Q: What does BLYP give for the (110) surface of CdHgTe2 (space group I-42d) (9.2 Å film)?
A: The ionization energy is 4.84 eV.

Task: estimate the BEEF-vdW result for scheelite-type ScVO₄ (space group I4₁/a).
Answer: calculated largest gap near EF 2.431 eV and calculated HOMO-LUMO gap 2.431 eV
Experimentally, ScVO4 (I41/amd) has an optical gap of 3.49 eV (77 K, lowest band of the luminescence excitation spectrum).

Task: estimate the DFT (LDA) result for a (10-10) film of Ti6CuTe2 (about 12 Å thick (on the ordered crystal's own axes), with Zr for the outermost Ti).
Answer: calculated band-gap energy 0.00 eV

Task: estimate the DFT-PBEsol result for a neutral Mo vacancy (site 1 of 2) in Ti2SiMoC4 (space group P3m1) (48-atom cell, from the pure elements).
Answer: energy of formation 2.67 eV

Task: estimate the DFT-r2SCAN result for the (101) face of HfAgGe₂ (space group P4/nmm) (10.7-Å-thick slab).
Answer: work function Φ 4.90 eV

Task: estimate the MS1 result for the (0001) face of YBiO₃ (space group R3̄) (4.9-Å-thick slab) (remark: doubtful: it includes the strain energy of another functional's geometry).
Answer: surface energy γ 1.33 J/m2

Task: estimate the r²SCAN+D3(BJ) result for Ga3SeS2 (space group Cm).
Answer: a 18.91 Å, b lattice parameter 3.649 Å, lattice parameter c 8.909 Å, volumetric mass density 4.311 g/cm^3, mean nearest-neighbor separation 2.362 Å and β (conventional cell) 118.0 °

Task: estimate the DFT-HSE06 result for Zr3N2 (space group Immm).
Answer: density of states within about 0.4 eV of the Fermi energy 0.320 states/eV per atom

Task: estimate the MS-PBEl result for an As-on-Sn substitution in AuAgSn₄ (space group C2/m) (1 out of 16).
Answer: density of states within about 0.4 eV of the Fermi energy 0.410 states/eV per atom

Q: What does N12 give for BaSrMgS2I2 (space group I4mm)?
A: The ΔEf is -1.62 eV per atom.

Q: What does PET-OMAD-S (machine-learned potential) give for a neutral In vacancy in PdAuAgIn (space group P4₂/mmc) (32-atom supercell, referenced to the pure elements)?
A: The energy of formation is 1.63 eV.

Q: What does r²SCAN+rVV10 give for S substituting for Se (site 2 of 4) in TaWSe2Te2 (space group P3m1) (1 in 12)?
A: The energy of substitution is -0.49 eV.

Task: estimate the DFT-HSE06 result for Cr2TeO6 (space group P42/mnm).
Answer: volume per atom 10.3 Å³ per atom
Measurements on Cr2TeO6 (P42/mnm) find a volume of 10.35 Å³/atom (diffraction).

Q: What does DFT-HSE06 give for SrTiN₂ (space group P4/nmm)?
A: The calculated min. direct gap is 1.988 eV.
Experimentally, SrTiN2 (P4/nmm) has a band gap of 1.63 eV (polycrystal, optical absorption edge).

Q: What does MACE-MPA-0 (machine-learned potential) give for TaMoNiAl (space group F4̄3m)?
A: The ΔEf is -0.12 eV per atom.

Q: What does DFT-PBEsol give for Sn substituting for Ga in Y2GaSi2 (space group P4/mbm) (1 in 6)?
A: The density of states within about 0.4 eV of the Fermi energy is 0.375 states/eV per atom.